DFT results

DFT-r2SCAN predicts that RuCo3Sb8 (P2/m, #10) has an atomic volume of 20.5 A^3/atom. r²SCAN+rVV10 gives epsilon-Bi2O3 an atomic volume of 17.3 A^3/atom. Measurements on Bi2O3 (Pccn) find a volume of 17.62 Å³/atom (293 K, diffraction). r²SCAN+U predicts that VFe4CuO8 (C2/m, #12) has an atomic volume of 10.6 A^3/atom. DFT-r2SCAN predicts that Mo2CuBiO8 (I-4, #82) has an atomic volume of 12.5 A^3/atom. DFT-PBE predicts that Zn6Zr2Mg (P6/mmm, #191) has an atomic volume of 17.3 A^3/atom. DFT-r2SCAN predicts that Eu3Cu2P2N (I4/mmm) has an atomic volume of 18.4 A^3/atom. DFT-PBE predicts that Rh2MnN (I4/mmm, #139) has an atomic volume of 11.7 A^3/atom. DFT-r2SCAN gives Sc3Ru2Cu3Zn4 (P4/mmm) (no spin) an atomic volume of 14.9 A^3/atom. DFT-r2SCAN gives MnCaO3 (R-3, #148) an atomic volume of 11.5 A^3/atom. HSEsol predicts that TaPbCsO4 (Pnma, #62) has an atomic volume of 20.0 A^3/atom. r²SCAN+rVV10 gives Ge2PoO6 (C2/c) (no spin) an atomic volume of 11.2 A^3/atom. r²SCAN+U gives perovskite ScCeO3 an atomic volume of 13.2 A^3/atom. r²SCAN+U predicts that KVF6 (R-3) has an atomic volume of 13.9 A^3/atom. DFT-r2SCAN gives PbF4 (I4/mmm, #139) an atomic volume of 14.7 A^3/atom. When PbF4 (I4/mmm) is measured, the volume is 14.48 Å³/atom (diffraction). DFT-HSE06 gives Hg2SiO4 (Fddd) an atomic volume of 15.1 A^3/atom. DFT-r2SCAN predicts that V2O5 (I41, #80) has an atomic volume of 23.3 A^3/atom. Measurements on V2O5 (Pmmn) find a volume of 12.80 Å³/atom (292 K, diffraction). DFT-r2SCAN predicts that U4Os7Si6 (Im-3m) has an atomic volume of 16.4 A^3/atom. r²SCAN+U gives Au3FeNa4O8 (C2/m, #12) an atomic volume of 13.0 A^3/atom. DFT-r2SCAN gives Pd2NiLi (P4mm, #99) an atomic volume of 13.2 A^3/atom. DFT-r2SCAN gives AuCu4Ca (F-43m, #216) an atomic volume of 14.8 A^3/atom. DFT-r2SCAN gives NaLaZn2Sn2 (P63/mmc) an atomic volume of 23.9 A^3/atom. DFT-r2SCAN gives BaIr2Ge2 (I4/mmm) (no spin) an atomic volume of 21.4 A^3/atom. r²SCAN+U gives NaPdTiCl7 (P-1) (no spin) an atomic volume of 30.1 A^3/atom. DFT-r2SCAN gives K2MnSe2O6 (R-3m, #166) an atomic volume of 15.4 A^3/atom. As measured, it has a volume of 15.45 Å³/atom (diffraction).